Computed values

crystal & space group & method & result & experiment \\
\hline
Cd2CuZr & I4/mmm, tetragonal & phonons alone in r2SCAN, at 300 K & mean free path of electrons at 300 K in r2SCAN, with any correction for spin-orbit coupling 7.6 nm; phonon-limited resistivity at 300 K 23.71 μΩ cm & - \\
Ir2CaGe2 & I4/mmm, tetragonal & the Boltzmann equation for a metal (on r2SCAN's electron-phonon coupling, with PBEsol's spin-orbit correction) & mean free path of electrons at 300 K in r2SCAN, with any correction for spin-orbit coupling 12.1 nm; phonon-limited resistivity at 300 K 16.76 μΩ cm; resistivity at 300 K of a square wire 8 nm wide in r2SCAN, with any correction for spin-orbit coupling 27.2 μΩ cm; Drude lifetime of the electrons at 300 K in r2SCAN, with any correction for spin-orbit coupling 16.8 fs; ratio of the highest to the lowest resistivity by direction in r2SCAN, with any correction for spin-orbit coupling 1.74; phonon-limited resistivity at 300 K along the best direction in r2SCAN, with any correction for spin-orbit coupling 12.02 μΩ cm & - \\
rock-salt YBi & Fm-3m & the Boltzmann equation for a metal (on r2SCAN's electron-phonon coupling, with PBEsol's spin-orbit correction) & mean free path of electrons at 300 K in r2SCAN, with any correction for spin-orbit coupling 22.3 nm; phonon-limited resistivity at 300 K 32.90 μΩ cm; resistivity at 300 K of a square wire 8 nm wide in r2SCAN, with any correction for spin-orbit coupling 104.8 μΩ cm; Drude lifetime of the electrons at 300 K in r2SCAN, with any correction for spin-orbit coupling 33.5 fs; ratio of the highest to the lowest resistivity by direction in r2SCAN, with any correction for spin-orbit coupling 1.00; phonon-limited resistivity at 300 K along the best direction in r2SCAN, with any correction for spin-orbit coupling 32.90 μΩ cm & resistivity = 20 μΩ cm (single crystal, 300 K, four-probe) \\
MgLi6 & R-3, rhombohedral & phonons alone in r2SCAN, at 300 K & mean free path of electrons at 300 K in r2SCAN, with any correction for spin-orbit coupling 8.7 nm; phonon-limited resistivity at 300 K in r2SCAN, with any correction for spin-orbit coupling 15.06 μΩ cm & - \\